Simulation summary

Calculations on ordered CdSe0.75Te0.25 (Cmmm, orthorhombic) with hybrid DFT (HSE06) yield a volume of 24.3 Å³/atom. Calculations on beta-Mg2Si with hybrid DFT (HSE06) yield a volume of 21.1 Å³/atom. When Mg2Si (Fm-3m) is measured, the volume is 21.34 Å³/atom (diffraction).